Simulation summary

Within DFT-PBE, a (100)-oriented Au3Bi surface (space group Pmmn, No. 59) (6.8 Å film) is found to have a work function of 4.5 eV.

Within DFT (LDA), a sheet of Janus PtSSe (space group P3m1) (5 layers) (remark: doubtful) is found to have a work function of 4.7 eV.

a (11-20)-oriented GeSi3C3Sn surface (space group R3m, No. 160) (5.0 Å film) was studied in DFT (r2SCAN), where its work function equals 4.7 eV.

Within DFT (r2SCAN), an isolated sheet of CuSnO2 (space group P4mm, No. 99) (3 layers) (remark: doubtful) is found to have a work function of 5.1 eV.

Within DFT-PBEsol, a (0001)-oriented hexagonal close-packed elemental ruthenium surface (17.2 Å film) is found to have a work function of 5.2 eV. As measured, it has a work function of 5.52 eV (single crystal, (0001) face, photoemission).

Within DFT-PBEsol, I substituting for Se (site 1 of 3) in a sheet of As2Se3 (16.7% I) (remark: doubtful) is found to have a work function of 4.4 eV.

a (101)-oriented BaRu2P2 surface (space group I4/mmm, No. 139) (7.6 Å film) was studied in DFT-PBEsol, where its work function equals 4.3 eV.

Within DFT-PBE, the (010) surface of FeAsS (space group P21/c) (8.4 Å film) (remark: doubtful) is found to have a work function of 4.7 eV.

An isolated sheet of HfZrVTe6 (space group Cm, No. 8) (2 layers) was studied in DFT (r2SCAN), where its work function equals 5.2 eV.

Within DFT-PBE, a (110)-oriented NaCl-type indium(II) selenide surface (10.5 Å film) is found to have a work function of 4.3 eV. In the lab, InSe (R3m) shows a work function of 4.5 eV ((001) face, XPS secondary-electron cutoff).

The (0001) face of metallic silver (Ag) (space group R-3m, No. 166) (4.7 Å film) was studied in vdW-DF-cx (remark: doubtful), where its work function equals 4.7 eV. Experiment gives Ag (Fm-3m) a work function of 4.3 eV (bulk).

Within vdW-DF-cx, the (10-10) surface of HfZr2N3 (space group P-3m1) (5.5 Å film) is found to have a work function of 3.4 eV.